Simulation summary

Compound	Space group	System	expt.	Method	Remark	Result
ZnKAs	P-6m2	-	-	PBEsol	-	reciprocal of the direction-averaged inverse hole effective mass 0.155 m_e
rock salt cesium fluoride	Fm-3m	-	bulk modulus = 23.5 GPa (rock-salt)	LDA	-	bulk modulus B 34 GPa
ordered Ga<sub>0.5</sub>Al<sub>0.5</sub>P<sub>0.5</sub>Sb<sub>0.5</sub>	Pmm2	uniaxial [010] strain of -2.4%	-	TPSS	-	mean atomic volume 24.5 Å^3/atom
alpha-beryllium sulfate	-	+2.4% (001) biaxial strain, out-of-plane dimension fixed	-	PBEsol	-	CBM effective mass 0.62 m_e
zinc blende cadmium selenide	-	-	band gap = 1.7 eV (zincblende, 300 K)	PBE+SOC	-	computed min. direct gap 0.475 eV
GePbC<sub>2</sub>	P-4m2	-	-	PBEsol	-	Debye temperature derived from elastic moduli 443.0 K
beryllium chloride (BeCl<sub>2</sub>)	P3<sub>1</sub>21	-	-	GW (G0W0@PBE)	-	computed min. direct gap 9.320 eV
ordered Cd<sub>0.25</sub>Hg<sub>0.75</sub>Te	P-43m	-	-	LDA	-	mean atomic volume 33.1 Å^3/atom
CuAl	P4/mmm	-	CuAl (C2/m): volume = 14.03 Å³/atom (diffraction)	PET-MAD-S 1.6 (machine-learned potential)	doubtful: it relaxed to a cell whose proportions differ from the given one's by over 8%	mean atomic volume 12.9 Å^3/atom
gallium phosphide (GaP)	-	under an applied pressure of 0.5 GPa	GaP (F-43m): electron mass = 0.25 m_e (n-type, cyclotron mass, B along [100], pulsed-field cyclotron resonance)	PBEsol	-	CBM effective mass 0.32 m_e
BaLiAs	P-6m2	-	-	PBEsol	-	softest optical mode frequency at q = 0 (negative if unstable) 77.96 cm⁻¹; average lattice thermal conductivity at 300 K 3.274 W m-1 K-1; κ<sub>L</sub> (⊥ c, 300 K) 3.158 W m-1 K-1; κ<sub>ph</sub> ∥ c at 300 K 3.506 W m-1 K-1; average κ<sub>L</sub> at 300 K (isotopically pure) 3.297 W m-1 K-1
HfIr3	Pm-3m	+2.4% biaxial strain in the (001) plane	-	PET-OMAD-S (machine-learned potential)	without LO-TO splitting	highest-frequency Γ mode without LO–TO splitting 168 cm⁻¹
delafossite silver indium oxide	-	-	volume = 14.63 Å³/atom (diffraction)	PBEsol	-	mean atomic volume 14.6 Å^3/atom
NiCaCl<sub>3</sub>	Pm-3m	-	-	MACE-MPA-0 (machine-learned potential)	-	aggregate compressional wave velocity V<sub>P</sub> 4.510 km s⁻¹; aggregate shear-wave velocity V<sub>S</sub> 1.734 km s⁻¹; Debye temperature derived from elastic moduli 212.2 K
Mg3Sb2	P-3m1	at 3 GPa	Mg3Sb2 (P-3m1) at ambient pressure: volume = 26.18 Å³/atom (diffraction)	revTPSS	-	mean atomic volume 24.6 Å^3/atom
ordered InP<sub>0.5</sub>As<sub>0.5</sub>	R-3m	-	-	MACE-MPA-0 (machine-learned potential)	without LO-TO splitting	highest-frequency Γ mode without LO–TO splitting 187 cm⁻¹
titanium nitride (TiN)	-	under an applied pressure of 4.5 GPa	TiN (cubic, Fm-3m) at ambient pressure: density = 5.4 g/cm³ (293 K); TiN (rock salt (B1), Fm-3m) at ambient pressure: a = 4.234 Å (powder, X-ray diffraction)	PBEsol	-	cell length a 4.184 Å; density ρ 5.612 g/cm^3; mean nearest-neighbor separation 2.092 Å; shortest N–neighbor distance in the first coordination shell 2.092 Å; largest N–ligand distance in the first coordination shell 2.092 Å; volumetric change -1.443 %
scandium dihydride (ScH<sub>2</sub>)	Fm-3m	at the lattice parameters of TiH<sub>2</sub>	-	r2SCAN	-	λ<sub>ep</sub> 0.268; electron mean free path λ (300 K) 15.13 nm
ordered Sc<sub>0.5</sub>Ga<sub>0.5</sub>N	P3m1	-	-	r2SCAN	-	mean atomic volume 13.0 Å^3/atom
rock salt zirconium monoboride	Fm-3m	-	-	r2SCAN	without LO-TO splitting	highest-frequency Γ mode without LO–TO splitting 423 cm⁻¹
beta1-ZnNi	P4/mmm	-	-	PBEsol	-	room-temperature resistivity 3.7 μΩ-cm
B2 AlIr	-	-1.5% (001) biaxial strain, out-of-plane dimension fixed	-	PET-OMat-S (machine-learned potential)	without LO-TO splitting	highest-frequency Γ mode without LO–TO splitting 301 cm⁻¹
ordered Mg<sub>0.5</sub>Zn<sub>0.5</sub>S	P-4m2	-	-	optB88-vdW	-	computed E<sub>gap</sub> 2.60 eV
rock salt calcium telluride	Fm-3m	under an applied pressure of 4 GPa	-	PBEsol	-	computed min. direct gap 2.364 eV